DFT results

beta-cobalt aluminide; r²SCAN; average volume per atom 11 A^3/atom
indium(III) phosphide (InP); PBE+D3(BJ); average volume per atom 26 A^3/atom [experiment: volume 25.41 Å³/atom (diffraction)]